LiSrCrF6 (P-31c): theory against experiment

### Lattice constant a
| source | value | notes |
|---|---|---|
| PBE+U | 5.263 Å | calculated |
| lab | 5.17 Å | powder X-ray diffraction |

### Lattice constant c
| source | value | notes |
|---|---|---|
| PBE+U | 10.53 Å | calculated |
| lab | 10.34 Å | powder X-ray diffraction |